Calculated properties

Calculations on As2 Ga5 P2 Sb1 in R3m, rhombohedral with LAK (remark: doubtful: it includes the strain energy of another functional's geometry) yield an energy of formation of -0.41 eV/atom.
With MACE-MPA-0 (machine-learned potential), we obtain for C1 Cr4 Mo4 N7 in P3m1, trigonal (-1% (0001) biaxial strain) an energy relative to the unstrained cell of 4.056 meV/atom and a mean in-plane stress, positive in tension of -7.097 GPa.
With PET-OMAD-S (machine-learned potential), we obtain for ilmenite NaSbO3 (-1.2% (0001) biaxial strain) (remark: without LO-TO splitting) a top optical phonon of 633 cm-1.
Measurements on CuAsS (Pnma) find a = 11.347, b = 3.753, c = 5.453 Å (298 K, diffraction, on the paper's own axes). Measurements on CuAsS (lautite, Pna21) find a density of 4.9 g/cm³ (measured). With DFT (r2SCAN), we obtain for lautite (CuAsS) a lattice constant a of 11.34 Å, a lattice constant b of 3.770 Å, a lattice constant c of 5.410 Å, a density of 4.899 g/cm³, a mean distance to the nearest neighbour of 2.270 Å and a shortest distance from S to its first shell of neighbours of 2.267 Å.
With GW (G₀W₀@PBE), we obtain for tetragonal SiS2 a computed band gap of 4.27 eV.
Calculations on Bi2 Mn1 V1 in P-3m1, trigonal with DFT (PBE) yield a density of 9.451 g/cm³, a mean distance to the nearest neighbour of 2.852 Å, a lattice constant a of 4.199 Å, a lattice constant c of 6.026 Å and a mean distance from the Bi site to its 6 nearest neighbours of 2.855 Å.
Calculations on Al3InN4 in Cm (+1.5% uniaxial strain along [010], other dimensions held) with DFT (r2SCAN) yield a mean electron mass of 0.25 m_e.
With LAK, we obtain for Pb5 S1 Se2 Te2 in R3m, rhombohedral (+2.4% (0001) biaxial strain) a hole mass (harmonic mean over directions) of 0.146 m_e.
Calculations on an ultrathin sheet of Hf1 S2 (biaxial strain ε∥ = +2.25%) with DFT (PBEsol) yield a hole mass (harmonic mean over directions) of 0.248 m_e, an energy relative to the unstrained cell of 9.856 meV/atom and a mean in-plane stress, positive in tension of 2.032 N/m.
Calculations on cubic Laves phase YCo2 in Fd-3m, cubic with MACE-MPA-0 (machine-learned potential) yield an energy of formation of -0.17 eV/atom.
With DFT (PBE), we obtain for Fe1 Ni1 in Pm-3m, cubic (external pressure of 2.5 GPa) (remark: without LO-TO splitting) a top optical phonon of 215 cm-1.
With SevenNet-l3i5 (machine-learned potential), we obtain for C4 Si1 Ti3 in P-43m, cubic a shear modulus (Hill average) of 32.77 GPa, a Young's modulus (Hill average) of 92.17 GPa, an elastic constant C11 of 195.9 GPa, an elastic constant C12 of 148.1 GPa, an elastic constant C44 of 40.47 GPa and a Poisson's ratio (Hill average) of 0.406.